Computed values

ε-Ti₂N in P4₂/mnm, [001] axis strained uniaxially by -4.5% by PET-OMat-S (machine-learned potential) -> atomic volume 12 A^3/atom; vs experiment: unstrained Ti2N (P42/mnm): volume 12.37 Å³/atom (diffraction)